With r2SCAN, we obtain for ZrAl3-type MnPd$_{3}$ ((100) in-plane biaxial strain of -1%) a lattice constant c of 15.44 Å, a density of 10.45 g/cm³, a mean distance to the nearest neighbour of 2.734 Å, a shortest distance from Mn to its first shell of neighbours of 2.725 Å, a longest distance from Mn to its first shell of neighbours of 2.787 Å and a strain normal to the (100) plane of 1.382 %. In the lab, unstrained MnPd3 (I4/mmm) shows a = 3.913, c = 15.496 Å (diffraction).
With HSE06+D3(BJ), we obtain for Hf$_{2}$Sn$_{3}$Te$_{10}$ [C2/m] a calculated band gap of 0.00 eV.